DFT results

Compound; Space group; Case; measured; Theory; Remark; Result
MgCuP; P63mc; (11-20) surface, 5.9 Å film; -; hybrid DFT (HSE06); doubtful: the cells may differ in a second way, such as a distortion that only some of them made, so their differences needn't come from the stated change; computed energy band gap 1.96 eV
orthorhombic HfPtSi; Pnma; -; volume = 15.91 Å³/atom (diffraction); r2SCAN+SOC; -; V/N 15.9 Å3/atom